Computed values

[MACE-MPA-0 (machine-learned potential)] PtGeO (Pca2₁, no. 29): volume per atom = 14.6 Å^3/atom
[HISS] Ba2Pt2InSnGe4 (P4mm), 1 + 1 superlattice: volume per atom = 23.1 Å^3/atom
[PET-OMAD-S (machine-learned potential)] MgCdZnHgSe₄ (Pm, no. 6), 2/2 SL: volume per atom = 26.2 Å^3/atom
[PET-MAD-S 1.6 (machine-learned potential)] Zn₂Sn₂Ge₂P₂BiAs (P1, no. 1), 1/1 SL: volume per atom = 23.3 Å^3/atom
[HISS] Ta₂Zn₃Pt₃ (Pmm2, no. 25), 1/1 SL: volume per atom = 15.4 Å^3/atom
[DFT (r2SCAN)] SrY₂S₄ (P2/m, no. 10): volume per atom = 27.2 Å^3/atom
[DFT (PBEsol)] Mo₃MnIn₂C₂ (P3m1, no. 156): volume per atom = 13.8 Å^3/atom
[hybrid DFT (HSE06)] ZrHfCrSe (Amm2), 1 + 1 superlattice (remark: doubtful: a missing or small moment may come from starting with too little spin, or none): volume per atom = 17.6 Å^3/atom
[PET-OMat-S (machine-learned potential)] TaRhCuNi3 (R3m): volume per atom = 12.4 Å^3/atom
[DFT (PBEsol)] Co2Ni2In2BiSb (Pm), 1 + 1 superlattice: volume per atom = 17.1 Å^3/atom
[DFT (PBEsol)] LiIn₂AsS₂ (I4̄m2, no. 119): volume per atom = 24.2 Å^3/atom
[hybrid DFT (HSE06)] Cd₂SiGeN₄ (I4̄, no. 82), 3/3 SL: volume per atom = 12.4 Å^3/atom
[SevenNet-0 (machine-learned potential)] In₂Ga₂P₂AsSb (P4̄, no. 81), 2/2 SL: volume per atom = 26.3 Å^3/atom
[DFT (PBEsol)] U₂SOTe₂ (P2₁/m, no. 11), 2/2 SL: volume per atom = 21.9 Å^3/atom
[DFT (PBEsol)] HfIrSi (Pnma): volume per atom = 15.5 Å^3/atom
[DFT (r2SCAN)] Y₂AlSn₂ (Immm, no. 71): volume per atom = 25.4 Å^3/atom
[optB88-vdW] HfTiIr2 (P4/mmm), 1 + 1 superlattice: volume per atom = 16.3 Å^3/atom
[DFT (PBEsol)] LuIrAl2 (Cmcm): volume per atom = 17.9 Å^3/atom
[DFT (PBEsol)] Ti₂FeIr (Fm3̄m, no. 225): volume per atom = 13.7 Å^3/atom
[DFT (PBEsol)] Ni₂B (I4/mcm, no. 140): volume per atom = 8.5 Å^3/atom [experiment: volume = 8.82 Å³/atom (diffraction)]
[vdW-DF3-opt1] Hf₄ZnSn (P4/mmm, no. 123), 1/1 SL: volume per atom = 20.4 Å^3/atom
[DFT (r2SCAN)] W₂SiGe₃ (Amm2, no. 38): volume per atom = 14.6 Å^3/atom
[HISS] FeCoRuGe (R3̄m, no. 166), 2/2 SL: volume per atom = 12.6 Å^3/atom
[DFT (PBEsol)] LaSc₃As₄ (Cmmm, no. 65): volume per atom = 22.0 Å^3/atom
[DFT (r2SCAN)] USTe (P4/nmm): volume per atom = 25.6 Å^3/atom
[MACE-MPA-0 (machine-learned potential)] LuNiAl2 (Cmcm): volume per atom = 16.9 Å^3/atom
[DFT (r2SCAN)] Zr₂HfGeO₈ (I4̄, no. 82), 1/1 SL: volume per atom = 10.9 Å^3/atom
[HSEsol] TiPtSi₂ (Cmcm, no. 63): volume per atom = 14.9 Å^3/atom
[SCAN] KTaO3 (Pm-3m): volume per atom = 12.6 Å^3/atom [experiment: volume = 12.69 Å³/atom (298 K, diffraction)]
[DFT (PBEsol)] Sr₂CaMgCd₂Sb₂As₂ (Cm, no. 8): volume per atom = 27.0 Å^3/atom
[DFT (r2SCAN)] TaAu4Ag (P4/mmm): volume per atom = 17.5 Å^3/atom
[MACE-MPA-0 (machine-learned potential)] Mg₂Zn₄S₄TeSe (Cm, no. 8): volume per atom = 23.3 Å^3/atom